formula & space group & case & theory & remark & volume per atom [Å³ per atom] & lab value \\
\hline
monoclinic ordered In0.75Ga0.25N & Cm & - & DFT-PBE & - & 15.3 & - \\
ζ′-Au5Sn & - & - & PW91 & - & 18.8 & volume 17.88 Å³/atom (diffraction) \\
monoclinic ordered GaP0.2As0.8 & Cm & - & DFT-r2SCAN & - & 22.2 & - \\
AuVO2 & R-3m & +1.5% uniaxial strain along [0001] & PBE+D3(BJ) & - & 13.5 & - \\
rhombohedral Ga1 O6 Sc3 & R3 & biaxially strained by -1.5% in the (11-20) plane & DFT-PBEsol & - & 10.9 & - \\
tetragonal ordered Mg0.5Cd0.25Zn0.25O & P4/mmm & - & DFT-PBEsol & - & 10.7 & - \\
monoclinic Cu7 Mg1 O8 & Pm & - & DFT-PBEsol & - & 11.2 & - \\
InI3O9 & P63 & - & DFT (LDA) & doubtful: it relaxed to a cell whose proportions differ from the given one's by over 8% & 14.5 & volume 15.97 Å³/atom (293 K, diffraction) \\
orthorhombic Ge1 O4 Ti1 & Cmmm & biaxially strained by -2% in the (100) plane & PW91 & - & 9.9 & - \\
HfPtSi2 & Pmn21 & - & DFT-PBE & - & 15.7 & - \\
orthorhombic ordered Ge0.5Sn0.5V2C2 & Imm2 & - & DFT-PBEsol & - & 13.8 & - \\
monoclinic B3 Ir2 & C2/m & -1.5% [001] uniaxial strain & PET-OMAD-S (machine-learned potential) & - & 9.8 & - \\
tetragonal Bi1 Ge1 S4 Sb1 & I-4m2 & - & SevenNet-0 (machine-learned potential) & - & 24.6 & - \\
cinnabar-type CdTe & - & - & LDA+SOC & - & 29.3 & CdTe (F-43m): volume 34.01 Å³/atom (diffraction) \\
cubic Li2 O1 & Fm-3m & biaxially strained by -1% in the (111) plane & PBE+D3(BJ) & - & 7.6 & unstrained Li2 O1 (Fm-3m): volume 8.22 Å³/atom (diffraction) \\
KCuH3 & I4/mcm & -1.2% uniaxial strain along [110] & PET-OMat-S+D3(BJ) (machine-learned potential) & - & 11.0 & - \\
tetragonal Cu1 N2 Na1 V1 & P-4m2 & - & DFT-PBEsol & - & 13.2 & - \\
monoclinic Ni1 O4 W1 & P2/c & biaxially strained by -0.75% in the (001) plane & DFT-PBE & - & 10.8 & unstrained Ni1 O4 W1 (P2/c): volume 10.65 Å³/atom (diffraction) \\
KCuCl2 & P4/mmm & - & PW91 & - & 24.5 & - \\
tetragonal Ta1 Te4 & P4/mcc & - & DFT-PBE & - & 30.6 & Ta1 Te4 (P4cc): volume 28.89 Å³/atom (diffraction) \\
orthorhombic Ge1 Na2 O3 & Cmc21 & 15 GPa & DFT-PBEsol & - & 11.7 & Ge1 Na2 O3 (Cmc21) at ambient pressure: volume 13.78 Å³/atom (diffraction) \\
orthorhombic Hf3 N6 Nb1 Ti2 & Amm2 & +3% [100] uniaxial strain & PET-MAD-S 1.6 (machine-learned potential) & - & 11.2 & - \\
bcc Mo & - & - & DFT (LDA) & - & 15.1 & volume 15.58 Å³/atom (diffraction) \\
monoclinic Al1 Ga2 N3 & Cm & - & DFT-PBEsol & - & 11.1 & - \\